Simulation summary

Measurements on LiV3O8 (P21/m) find a volume of 11.48 Å³/atom (diffraction). Calculations on LiV3O8 in P2_1/m with revPBE+D3 yield an atomic volume of 11.2 Å³/atom.
When SrSO4 (Pnma) is measured, the formation enthalpy is -1450 kJ/mol (at 298 K). Calculations on celestine (SrSO4) in Pnma with PBE0 yield a ΔE_f of -2.32 eV atom⁻¹.
Calculations on delta′-LiAl3 in Pm-3m with rVV10 yield a C33 of 131 GPa, a C44 of 39.3 GPa and a C66 of 39.3 GPa.
As measured, NdPt2 (Fd-3m) has a formation enthalpy of -293.8 kJ/mol, or -1.015 eV/atom (powder, direct synthesis calorimetry). With r2SCAN, we obtain for NdPt2 in Fd-3m a ΔE_f of -1.14 eV atom⁻¹.
Calculations on AlB2-type VB2 in P6/mmm with optB86b-vdW yield a magnetic moment per atom of 0.00 Bohr magnetons per atom.
In experiments on Bi2Ge3O9 (P63/m), a = 7.006, c = 9.786 Å (diffraction). Calculations on Bi2Ge3O9 in P63/m with LDA yield a lattice parameter a of 6.845 Å and a lattice parameter c of 9.823 Å.
Calculations on hcp Mg in P63/mmc with revPBE (remark: the same as without the splitting, since it has no polar mode) yield a top Γ-point phonon frequency ν_max with the long-range dipole-dipole (LO-TO) correction of 244 1/cm.
In experiments on Sm4GaSbS9 (Aea2), the band gap is 2.23 eV (orthorhombic). Calculations on Sm4GaSbS9 in Aea2 (r2SCAN-optimized structure) with an optimally tuned hybrid (remark: 4f levels left out) yield a computed smallest direct band-gap energy E_g,dir of 3.47 eV.
In the lab, EuB6 (Pm-3m) shows a = 4.163 Å (cubic). Calculations on EuB6 in Pm-3m with HSEsol yield a lattice parameter a of 4.146 Å.
When CaMgSi2O6 (C2/c) is measured, the formation enthalpy is -3202 kJ/mol (powder, 298.15 K, mean of solution-calorimetry and phase-equilibrium determinations). Calculations on CaMgSi2O6 diopside with revPBE+D3 yield a ΔE_f of -2.94 eV atom⁻¹.
With r²SCAN+D3, we obtain for HgCr2S4 in Fd-3m (remark: D3 may have made this false; the highest of several; with HSE06's ε∞) a zone-centre longitudinal optic mode frequency of 384 1/cm.
With r²SCAN+D4, we obtain for Pb3Bi2S6 in Cmcm a ΔE_f of -0.57 eV atom⁻¹.
In experiments on Se (P3221), a = 4.366, c = 4.959 Å (hexagonal, 298 K). With r²SCAN+D4, we obtain for trigonal Se a lattice parameter a of 4.360 Å and a lattice parameter c of 5.015 Å.
Measurements on SrZrO3 (Pnma) find a volume of 13.79 Å³/atom (diffraction). With HSE06, we obtain for orthorhombic perovskite SrZrO3 in Pnma an atomic volume of 13.8 Å³/atom.
Calculations on manganocolumbite (MnNb2O6) with PBE+D3 (remark: D3 may have made this false) yield a spin moment per Mn atom of 3.98 μ_B.
With revTPSS, we obtain for K2Mg(CO3)2 in R-3m an atomic volume of 12.3 Å³/atom.
Calculations on tetragonal CsAuI3 perovskite in I4/mmm with vdW-DF2 yield a ΔE_f of -0.79 eV atom⁻¹.
Measurements on MgF2 (P42/mnm) find an optical gap of 11.8 eV (single crystal). With B3LYP, we obtain for rutile MgF2 in P42/mnm (on the r2SCAN structure) a computed band-gap energy of 9.71 eV.
When Gd4GaSbS9 (Aea2) is measured, the band gap is 2.41 eV (orthorhombic). With r²SCAN0, we obtain for Gd4GaSbS9 in Aea2 (on the r2SCAN structure) a computed smallest direct band-gap energy E_g,dir of 4.09 eV.
As measured, K4Nb2S11 (Pca21) has a volume of 25.87 Å³/atom (293 K, diffraction). Calculations on K4Nb2S11 in Pca2_1 with r²SCAN+D4 yield an atomic volume of 25.8 Å³/atom.
Calculations on Heusler Ni2VSn with r2SCAN yield an energy required to separate the solid into free neutral atoms of 4.44 eV atom⁻¹.
With HSE06, we obtain for T′-Nd2CuO4 in I4/mmm (on the r2SCAN+D4 structure) (remark: on the structure from r²SCAN+D4) an optical dielectric constant of 4.72.
In the lab, MgO (Fm-3m) shows a volume of 9.34 Å³/atom (diffraction). Calculations on MgO in Fm-3m with B3LYP yield an atomic volume of 9.4 Å³/atom.
Measurements on Na2IrO3 (C2/m) find a = 5.427, b = 9.395, c = 5.614 Å (monoclinic honeycomb, single crystal, x-ray diffraction, on the paper's own axes). Calculations on Na2IrO3 in C2/m with MS2 yield a lattice parameter a of 5.463 Å, a lattice constant b of 9.439 Å, a lattice parameter c of 5.550 Å and a β of 109.56 °.
Calculations on HfAg in P4/nmm with PBEsol yield an atomic volume of 18.8 Å³/atom.
Calculations on beta-CoAl with vdW-DF3-opt2 yield a magnetic moment per atom of 0.00 Bohr magnetons per atom.
Measurements on Ti (P63/mmc) find a shear modulus of 44.8 GPa (polycrystal, 298 K), a Young's modulus of 106 GPa (tensile), a Poisson's ratio of 0.34 (>99% purity), a C11 of 162.4 GPa (hcp, single crystal, 298 K), a C12 of 92 GPa (hcp) and a C13 of 69 GPa (hcp, single crystal, 298 K). With BLYP, we obtain for α-Ti an isotropic shear modulus of 42.3 GPa, an isotropic modulus of elasticity E of 112 GPa, an isotropic Poisson ratio ν of 0.323, a C11 of 164 GPa, a C12 of 74.5 GPa and a C13 of 75.5 GPa.
In experiments on Si (Fd-3m), the shear modulus is 66.7 GPa (298 K, Voigt-Reuss-Hill average), the Young's modulus is 162 GPa, the Poisson's ratio is 0.22 (diamond, single crystal), the C11 is 167.4 GPa (single crystal, 298 K), the C12 is 64 GPa (single crystal, 300 K) and the C13 is 67.4 GPa (single crystal, sample axes, axes 1 and 2 not cube axes, laser ultrasonics group velocity). With MS2, we obtain for Si-I an isotropic shear modulus of 71.2 GPa, an isotropic modulus of elasticity E of 173 GPa, an isotropic Poisson ratio ν of 0.214, a C11 of 173 GPa, a C12 of 64.8 GPa and a C13 of 64.8 GPa.
As measured, ZnAl2O4 (Fd-3m) has a = 8.086 Å (spinel, X-ray diffraction). Calculations on ZnAl2O4 spinel with PBE0 yield a lattice parameter a of 8.079 Å.
Measurements on La3CuO2S3 (Pnma) find a = 14.032, b = 3.934, c = 12.521 Å (diffraction, on the paper's own axes). Calculations on La3CuO2S3 in Pnma with r²SCAN+rVV10 yield a lattice parameter a of 14.017 Å, a lattice constant b of 3.923 Å and a lattice parameter c of 12.487 Å.
Experiment gives AuSn4 (phase not stated) a formation enthalpy of -9.25 kcal/mol (298.15 K). With vdW-DF-cx, we obtain for eta-AuSn4 in Ccce a ΔE_f of -0.09 eV atom⁻¹.
Measurements on CaTiO3 (Pm-3m) find a = 3.897 Å (cubic perovskite). With rVV10, we obtain for cubic perovskite CaTiO3 a lattice parameter a of 3.890 Å.